Calculated properties

Q: What does DFT-r2SCAN give for Ni2Pt2Cu in #71?
A: The cell volume per atom is 13 Å³/atom.

Task: estimate the DFT-r2SCAN result for CaPu2B10O19 in #5.
Answer: cell volume per atom 10 Å³/atom

Q: What does r2SCAN+rVV10 give for Rb2AmCl6 in #87?
A: The cell volume per atom is 30 Å³/atom.

Task: estimate the r2SCAN+U result for Sr4MgFe3O12 in #229.
Answer: cell volume per atom 11 Å³/atom

Q: What does DFT-r2SCAN give for mullite-type Al5O6(BO3)?
A: The cell volume per atom is 11 Å³/atom.
As measured, Al5O6(BO3) (Cmc21) has a volume of 10.91 Å³/atom (diffraction).

Q: What does DFT-r2SCAN give for Ag7PbF12 in #8?
A: The cell volume per atom is 15 Å³/atom.

Q: What does DFT-r2SCAN give for LaCe2Cu4Si4 in Immm?
A: The cell volume per atom is 19 Å³/atom.

Q: What does DFT-r2SCAN give for KLi2PbF8 in P-1?
A: The cell volume per atom is 14 Å³/atom.

Q: What does DFT-r2SCAN give for InSnF4 in #2?
A: The cell volume per atom is 18 Å³/atom.

Q: What does r2SCAN+rVV10 give for K4La3CeS8 in R-3m?
A: The cell volume per atom is 28 Å³/atom.

Task: estimate the r2SCAN+rVV10 result for ordered K2Sn0.5Ge0.5Se3 in #1.
Answer: cell volume per atom 32 Å³/atom

Task: estimate the r2SCAN+rVV10 result for CuSc5Te8 in #216.
Answer: cell volume per atom 30 Å³/atom

Q: What does DFT-r2SCAN give for Pd4Ga3 in #148?
A: The cell volume per atom is 15 Å³/atom.

Task: estimate the DFT-r2SCAN result for Mg2NiZn2 in #72.
Answer: cell volume per atom 16 Å³/atom

Q: What does DFT-r2SCAN give for Nd2Fe15Co2 in #166?
A: The cell volume per atom is 14 Å³/atom.

Task: estimate the DFT-r2SCAN result for Zr2AuZn2 in C2/m.
Answer: cell volume per atom 18 Å³/atom

Task: estimate the r2SCAN+rVV10 result for C6H18Cl4N2Pt in #14.
Answer: cell volume per atom 10 Å³/atom
In experiments on it, the volume is 10.65 Å³/atom (293 K, diffraction).

Task: estimate the r2SCAN+rVV10 result for Sb2TeS2 in #12.
Answer: cell volume per atom 30 Å³/atom

Task: estimate the DFT-r2SCAN result for TiCuIn in #194.
Answer: cell volume per atom 17 Å³/atom

Q: What does DFT-r2SCAN give for Mg4PdAg in #216?
A: The cell volume per atom is 19 Å³/atom.

Task: estimate the r2SCAN+rVV10 result for SnGeSb2 in R-3m.
Answer: cell volume per atom 26 Å³/atom

Q: What does DFT-r2SCAN give for Pu2H2TeSe in #164?
A: The cell volume per atom is 19 Å³/atom.

Q: What does r2SCAN+U give for Ba2YCu3O6F in #47?
A: The cell volume per atom is 14 Å³/atom.

Task: estimate the DFT-r2SCAN result for La3Ir7Pd2 in #166.
Answer: cell volume per atom 19 Å³/atom